Simulation summary

Calculations on Pb substituting for In in InTe (P63/mmc) (1 in 16) with PBE+D3(BJ) yield a lattice parameter along the a axis of 4.326 angstrom, a unit-cell parameter c of 17.72 angstrom, a mean distance between the dopant and its 4 nearest neighbours of 3.004 angstrom and a relative change in mean atomic volume of 0.635 %. With DFT-PBEsol, we obtain for C54 titanium disilicide (remark: doubtful: it includes the strain energy of another functional's geometry) a heat of formation of -0.7 eV per atom. As measured, it has a formation enthalpy of -170 kJ/mol (give or take 0.029, by high-temperature calorimetry). With DFT-PBE, we obtain for the (11-20) surface of Hg3SSeTe (P3m1) (8.9 Å film) a surface energy of 0.1 J/m². Calculations on the neutral aluminum vacancy (V_{Al}) in aluminum phosphide (Pa-3) (32-site supercell, μ_Al at the Al-rich limit) with revPBE (remark: doubtful: it includes the strain energy of another functional's geometry) yield a formation energy E_f of 3.5 eV. Calculations on a two-dimensional (2D) nanosheet of H4FeMnO4 (P2/m) (number of layers: 1) with PW91 (remark: not the ground state) yield a valence band maximum below the vacuum level of 1.2 eV. With DFT-PBE, we obtain for Sc substituting for Nb in Nb2WMo (P2/m) (12.5% Sc) a lattice parameter along the a axis of 2.810 angstrom, a b-axis length of 4.553 angstrom, a unit-cell parameter c of 5.378 angstrom, a mean distance between the dopant and its 8 nearest neighbours of 2.838 angstrom and a relative change in mean atomic volume of 0.751 %. With WC, we obtain for the RuGeS (100) surface (Pmn21) (film thickness 7.4 Å) an E_vac − E_CBM of 4.5 eV. Calculations on CdMnCl4 (C2/m) with DFT (LDA) yield a largest local magnetic moment (spin contribution) of 4.299 μ_B, a Voigt–Reuss–Hill shear modulus of 13.19 GPa, a VRH-averaged elastic modulus E of 34.19 GPa and a VRH Poisson's ratio of 0.296. Calculations on SrEuSi3Ge (Imm2) with DFT (r2SCAN) (remark: doubtful: it includes the strain energy of another functional's geometry) yield an E_mix (ref. SrEuGe4 and SrEuSi4, both I-4m2) of 11.21 meV per atom. Calculations on CdZn3Se2Te2 (Cmm2) with DFT-PBE yield a hole effective mass (harmonic mean over directions) of 0.175 mₑ, a Voigt–Reuss–Hill shear modulus of 21.10 GPa, a VRH-averaged elastic modulus E of 55.01 GPa, a VRH Poisson's ratio of 0.303, a vL (polycrystal) of 3.740 km s⁻¹ and a shear sound speed (polycrystalline) of 1.986 km s⁻¹. With DFT-PBEsol, we obtain for the neutral nitrogen vacancy (Vac_{N}) (site 5 of 8) in Ga3V3N8 (Pm) (simulation box of 28 atoms) a total spin magnetic moment of the cell of 0.999 μ_B and a largest local magnetic moment (spin contribution) of 0.362 μ_B. With optB86b-vdW, we obtain for Ta2NbCr3N6 (P31m) an electronic density of states near the Fermi level (within about 0.4 eV) of 0.577 states/eV per atom, a spin polarization P close to the Fermi level of 2.48 % and a largest local magnetic moment (spin contribution) of 1.734 μ_B.